First-principles data

RbK2Br3 in P-3m1; WC; computed band gap Eg 4.23 eV
CsBiO2 in C2/c; WC; computed band gap Eg 2.33 eV
Na2AcLaSe4 in P2/m, cell parameters taken from Na2AcYSe4; DD-RSH-CAM; computed band gap Eg 3.23 eV
GaAl2B2N5 in Cm; DSH; computed band gap Eg 5.04 eV
In3GaSeS3 in Pm, -3% equibiaxial strain in (001), other strain components zero; r²SCAN; computed band gap Eg 1.59 eV
tetragonal YNbO4 in I41/a; mTASK; computed band gap Eg 5.12 eV [expt.: YNbO4 (C2/c): band gap 4.4 eV (transmittance)]
Ga3AlN3As in R3m; HSE06; computed band gap Eg 0.37 eV
BaAgGa3 in I4mm, +2.4% biaxial strain in the (001) plane; HSE06; computed band gap Eg 0.00 eV
CaGa4O7 in C2/c; SCAN+rVV10; computed band gap Eg 3.17 eV
Cu2CrS4 in P-42m, under biaxial strain of +1% in the (001) plane; HSE06; computed band gap Eg 1.14 eV
cubic barium zirconium oxide, uniaxial ε_[001] = +2%, ε⊥ = 0; QSGW; computed band gap Eg 5.52 eV [expt.: unstrained BaZrO3 (Pm-3m): band gap 4.97 eV (powder, 295 K, diffuse reflectance)]
SrZrAs2O8 in C2/m, external pressure of 4 GPa; vdW-DF-cx; computed band gap Eg 3.72 eV
Mg2ScSn in P4/mmm, at 2 GPa; LDA; computed band gap Eg 0.00 eV
ZnHg3Se4 in Amm2; HSE12s; computed band gap Eg 0.41 eV
BeHgGeTe4 in I-4; r²SCAN; computed band gap Eg 0.48 eV
MoAs2 (molybdenum diarsenide) in C2/m, ε_[001] = +1.5%, uniaxial; LDA; computed band gap Eg 0.00 eV [expt.: unstrained MoAs2 (C2/m): band gap 0 eV (a metal, no gap)]